r²SCAN predicts that the Sc-Hf-Pt compound ScHfPt₆ [R3̄m] has an E_form of -1.15 eV/atom. r²SCAN predicts that the Ti-Nb-Ni compound TiNbNi₂ [Pm] has an E_form of -0.31 eV/atom. r2SCAN+rVV10 predicts that InSn3Sb [R-3m] has an E_form of -0.06 eV/atom. r²SCAN gives TeO3 [P41212] an E_form of -0.57 eV/atom. In the lab, TeO3 (R-3c) shows a formation enthalpy of -352 kJ/mol. r²SCAN gives hafnium niobium carbide (HfNbC) [Pmn2₁] an E_form of -0.63 eV/atom. r²SCAN predicts that the Sc-Fe-Ir compound ScFeIr₂ [Fm3̄m] has an E_form of -0.57 eV/atom. r2SCAN+rVV10 gives vanadium telluride (VTe) [P6₃/mmc] an E_form of -0.57 eV/atom. r²SCAN gives Mn6CuGaN2 [Amm2] an E_form of -0.34 eV/atom. r²SCAN predicts that barium chromium tin sulfide (BaCr₂SnS₅) [P1̄] has an E_form of -1.24 eV/atom. r2SCAN+U+rVV10 predicts that molybdenum fluoride (MoF₄) [I4/mmm] has an E_form of -2.66 eV/atom. r²SCAN gives barium osmium oxide (BaOs₂O₆) [Fm3̄m] an E_form of -1.56 eV/atom. r²SCAN predicts that Mo₃BN₅ [P1] has an E_form of -0.68 eV/atom. r2SCANh gives CuO [Cccm] an E_form of -0.73 eV/atom. In the lab, CuO (C2/c) shows a formation enthalpy of -37.1 kcal/mol (298 K). r2SCAN+rVV10 predicts that Ag3RhHfO5 [Pc] has an E_form of -1.46 eV/atom. r2SCAN+rVV10 predicts that MgHg3O4 [P-1] has an E_form of -1.07 eV/atom. HSE06+D3 gives Ni6O5F2 [R-3m] an E_form of -1.67 eV/atom. r2SCAN+rVV10 gives LaAsSe [Pnma] an E_form of -1.80 eV/atom. r²SCAN predicts that GeRu₂O₅ [C2/c] has an E_form of -1.24 eV/atom. r2SCAN+rVV10 gives ZrO₇N₂ [P1̄] an E_form of -1.31 eV/atom. r²SCAN predicts that barium aluminum silicide (BaAl₂Si₂) [Cmcm] has an E_form of -0.30 eV/atom. r2SCAN+U predicts that sodium cobalt tantalum oxide (NaCoTaO₄) [Pc] has an E_form of -2.46 eV/atom. HSE06 predicts that GeS₂ [I4̄] has an E_form of -0.39 eV/atom. As measured, GeS2 (P21/c) has a formation enthalpy of -125 kJ/mol (at 298 K, by fluorine bomb calorimetry). r²SCAN gives zinc ruthenium oxide (Zn₂Ru₂O₅) [P1] an E_form of -1.21 eV/atom. r²SCAN predicts that iron aluminum boride (Fe₃Al₂B₂) [Cmmm] has an E_form of -0.27 eV/atom.